Calculated properties

Task: estimate the GFN1-xTB (tight binding) result for orthorhombic Ti₃CN₂ [Immm, no. 71] ((001)-plane biaxial strain: -2.4%).
Answer: volume 9.2 Å³ per atom

Task: estimate the r2SCAN+D3(BJ) result for hexagonal GaBNAs [P-6m2, no. 187] (1 GPa) (remark: doubtful: the gap is so narrow that the bands may be crossed or inverted).
Answer: calculated band gap 0.08 eV

Task: estimate the PBEsol0 result for trigonal Sc₂Ge₂Te₅ [P-3m1, no. 164].
Answer: calculated smallest direct gap 1.699 eV

Task: estimate the PBEsol result for wurtzite SiGe [P6₃mc, no. 186].
Answer: calculated smallest direct gap 0.388 eV

Q: What does PET-OMat-S+D3(BJ) (machine-learned potential) give for monoclinic Ca₃MnO₄ [C2/m, no. 12] ((010)-plane biaxial strain: -0.5%)?
A: The energy relative to the unstrained cell is 0.486 meV/atom and the mean in-plane stress, positive in tension is -1.194 GPa.

Q: What does LDA give for rhombohedral ScBN₂ [R3m, no. 160]?
A: The calculated smallest direct gap is 2.537 eV.

Task: estimate the MACE-MPA-0 (machine-learned potential) result for hexagonal TaNb₅N₆ [P-6, no. 174] (remark: without LO-TO splitting).
Answer: top optical phonon 582 cm⁻¹

Task: estimate the PW91 result for double perovskite Cs₂AgInF₆.
Answer: bulk modulus 41 GPa

Q: What does GW (G0W0@PBE) give for anatase TiO₂ [I4₁/amd, no. 141] (-1% [001] uniaxial strain)?
A: The calculated band gap is 3.57 eV.
As measured, unstrained TiO2 (anatase, I41/amd) has a band gap of 3.2 eV (bulk value).

Q: What does PBEsol give for orthorhombic LiAlVP₃ [Ama2, no. 40]?
A: The density of states within about 0.4 eV of the Fermi level is 0.396 states/eV per atom.

Q: What does PBEsol give for monoclinic AgBiSSe [P2₁/m, no. 11]?
A: The lattice constant a is 6.724 Å, the lattice constant b is 4.060 Å, the lattice constant c is 7.026 Å, the density is 7.903 g/cm³, the mean distance to the nearest neighbour is 2.770 Å and the β of the conventional cell is 110.4 °.

Task: estimate the PBE result for tetragonal MgGd₂Ge₂ [P4/mbm, no. 127] (+1.5% [001] uniaxial strain, lateral dimensions fixed) (remark: doubtful).
Answer: density of states within about 0.2 eV of the Fermi level 0.355 states/eV per atom and spin polarisation near the Fermi level -6.40 %

Q: What does rev-vdW-DF2 give for trigonal WMoSeTe₃ [P3m1, no. 156] (2 GPa)?
A: The calculated band gap is 0.48 eV.

Q: What does HSE03 give for monoclinic ZrTi₃O₈ [P2, no. 3] (+1.6% [001] uniaxial strain, lateral dimensions fixed)?
A: The calculated band gap is 3.99 eV.

Task: estimate the WC result for anti-PbCl2-type Cs₂Se (input space group Pnma, No. 62) (remark: doubtful: it includes the strain energy of another functional's geometry).
Answer: energy relative to the Fdd2 structure -63.20 meV/atom

Task: estimate the PET-OMat-S+D3(BJ) (machine-learned potential) result for As2SeTe2 [R-3m].
Answer: shear modulus (Hill average) 23.61 GPa, Young's modulus (Hill average) 60.25 GPa, energy relative to the C2/m structure -74.78 meV/atom and Poisson's ratio (Hill average) 0.276

Task: estimate the MACE-MPA-0 (machine-learned potential) result for rhombohedral Mg₂ScAl₃O₈ [R-3m, no. 166].
Answer: energy of formation -3.16 eV per atom

Q: What does PBEsol give for a 2D slab of HfS₂ (+2% uniaxial strain along the shortest lattice vector)?
A: The ionization potential is 6.29 eV.

Task: estimate the PBE result for ScAlN2 [P3m1] (remark: doubtful).
Answer: mean electron mass 0.30 electron masses

Task: estimate the GFN1-xTB (tight binding) result for monoclinic GeSi₉ [Cm, no. 8] (+1% [010] uniaxial strain).
Answer: volume 22.3 Å³ per atom

Task: estimate the PBEsol result for tetragonal LiZnPS₄ [I-4, no. 82] (ε_biax = -4.5% in the (001) plane, all other strains zero).
Answer: calculated band gap 2.44 eV
Experimentally, unstrained LiZnPS4 (I-4) has an optical gap of 3.38 eV (at an unstated temperature).

Task: estimate the PBEsol result for rhombohedral Sc₂SnHfO₆ [R-3, no. 148] (3 GPa).
Answer: lattice constant a 5.595 Å, lattice constant c 15.01 Å, density 5.916 g/cm³, mean distance to the nearest neighbour 2.066 Å and mean distance from the Sn site to its 6 nearest neighbours 2.454 Å

Task: estimate the PBEsol result for monoclinic CoNiSi₂ [P2₁, no. 4] (-3% [100] uniaxial strain).
Answer: longest distance from Ni to its first shell of neighbours 2.749 Å and mean transverse strain 1.002 %

Q: What does PBE give for orthorhombic EuIn₂Al₂ [Imm2, no. 44]?
A: The net moment is 1.40 μB per atom.